r²SCAN predicts that SnBi2Sb2Te7 (P-3m1) (at 1 GPa) (remark: doubtful: the gap is so narrow that the bands may be crossed or inverted) has a computed Eg of 0.12 eV. PBE predicts that Cd2 Mg2 Se7 Zn3 (R3m, No. 160) has a D_calc of 4.609 g/cm^3, a mean nearest-neighbour distance of 2.538 Å, an a-axis lattice constant of 4.198 Å, a lattice parameter c of 72.40 Å and an average distance from the Se site to its 4 nearest neighbors of 2.577 Å. LDA gives an ultrathin sheet of lead monotelluride an electron affinity of 3.54 eV. r²SCAN predicts that VNbAs2Cl2 (P2/m) (+3% biaxial strain in the (010) plane) (remark: doubtful: the average over energy may be far from the value at the Fermi level itself, and can even change the other way) has a N(E) within ~0.4 eV of EF of 0.333 states/eV per atom. PET-OMat-S (machine-learned potential) gives HgIn2S4 (I-4) a bulk modulus B of 27 GPa. LDA predicts that As1 Nb2 O8 Sb1 (P1, No. 1) has a directionally averaged hole effective mass (harmonic mean) of 0.954 m_0. r²SCAN predicts that Hf1 O8 Sn3 (P-42m, No. 111) has a volume of 11.3 Å³ per atom. PBE predicts that B2 nickel monoaluminide (+0.75% equibiaxial strain in (001)) has a N(E) within ~0.2 eV of EF of 0.419 states/eV per atom and an average band velocity magnitude at EF of 7.276 10⁵ m/s. r²SCAN gives Mo1 N3 Zr2 (I4/mmm, No. 139) a volume of 11.5 Å³ per atom. PET-OMat-S (machine-learned potential) predicts that Sr2CuCrO4 (P4/mmm) (remark: not the ground state) has a volume of 14.0 Å³ per atom. r²SCAN predicts that Co3 Ge2 Si1 Ti3 (P-6, No. 174) (+1.2% axial strain in the [1-100] direction) has a volume of 13.3 Å³ per atom. GLLB-SC predicts that cubic barium titanium oxide (Pm-3m, No. 221) (-1% equibiaxial strain in (111)) has a computed smallest valence-to-conduction band gap at the same k-point of 3.684 eV. Experiment gives unstrained BaTiO3 (Pm-3m) a band gap of 3.41 eV (thermal gap from high-temperature equilibrium conductivity (above 600 C), conductivity minimum vs PO2). LAK predicts that O8 Pb1 Si3 (Cmmm, No. 65) (remark: doubtful: it includes the strain energy of another functional's geometry) has a ΔEf of -2.17 eV per atom. r²SCAN gives rutile CrO2 (P42/mnm) (started as rutile) a N(E) within ~0.2 eV of EF of 0.173 states/eV per atom, an electron spin polarization in an energy window around EF of 100 % and a maximum local spin moment of 2.133 Bohr magnetons. r²SCAN gives Au1 Bi8 Pd1 (C222, No. 21) a computed Eg of 0.00 eV. r²SCAN gives NaLiSn4As4 (P2/m) (-0.8% biaxial strain in the (001) plane) a N(E) within ~0.2 eV of EF of 0.257 states/eV per atom, a strain energy Es of 1.197 meV atom⁻¹ and an avg. in-plane stress (+ = tension) of -1.001 GPa. PBE gives C1 O8 Ti3 (P3m1, No. 156) an electron band mass of 1.31 m_0. PBE predicts that Bi1 Ga2 P1 (R3m, No. 160) (-3% axial strain in the [0001] direction) has an a-axis lattice constant of 4.240 Å, a lattice parameter c of 20.36 Å, a D_calc of 5.961 g/cm^3, a mean nearest-neighbour distance of 2.476 Å, a min. Ga–1NN distance of 2.352 Å and a longest Ga–neighbour distance in the first coordination sphere of 2.741 Å. PBE+D3(BJ) gives SnReS2Se2 (P3m1) (-1% uniaxial strain along [11-20]) a N(EF) of 0.482 states/eV per atom, a strain energy Es of 0.177 meV atom⁻¹ and a uniaxial normal stress (compression negative) of -0.539 GPa. PBE predicts that ZrTi3NbN5 (I4mm) (+1.5% biaxial strain in the (001) plane) has a N(E) within ~0.2 eV of EF of 0.450 states/eV per atom, a strain energy Es of 8.682 meV atom⁻¹ and an avg. in-plane stress (+ = tension) of 8.710 GPa. optB88-vdW predicts that Al1 Ga2 Lu1 S6 (R3, No. 146) has a computed smallest valence-to-conduction band gap at the same k-point of 1.046 eV. MACE-MPA-0+D3(BJ) (machine-learned potential) gives tetragonal CsAuI3 (I4/mmm) (-2.4% biaxial strain in the (100) plane) a volume of 40.1 Å³ per atom. Experiment gives unstrained CsAuI3 (I4/mmm) a volume of 41.49 Å³/atom (297 K, diffraction). HSE06 predicts that cubic tin monotelluride (pressure: 3 GPa) (remark: doubtful: the step to a band edge, which was taken from another method's bands, may not hold here) has a computed Eg of 0.00 eV. As measured, SnTe (Fm-3m) at ambient pressure has a band gap of 0.18 eV. LDA predicts that Ge1 Sb2 Se4 (I-4m2, No. 119) (pressure: 6 GPa) has an a-axis lattice constant of 5.470 Å, a lattice parameter c of 10.70 Å, a D_calc of 6.559 g/cm^3, a mean nearest-neighbour distance of 2.683 Å, a min. Se–1NN distance of 2.611 Å and a longest Se–neighbour distance in the first coordination sphere of 2.809 Å.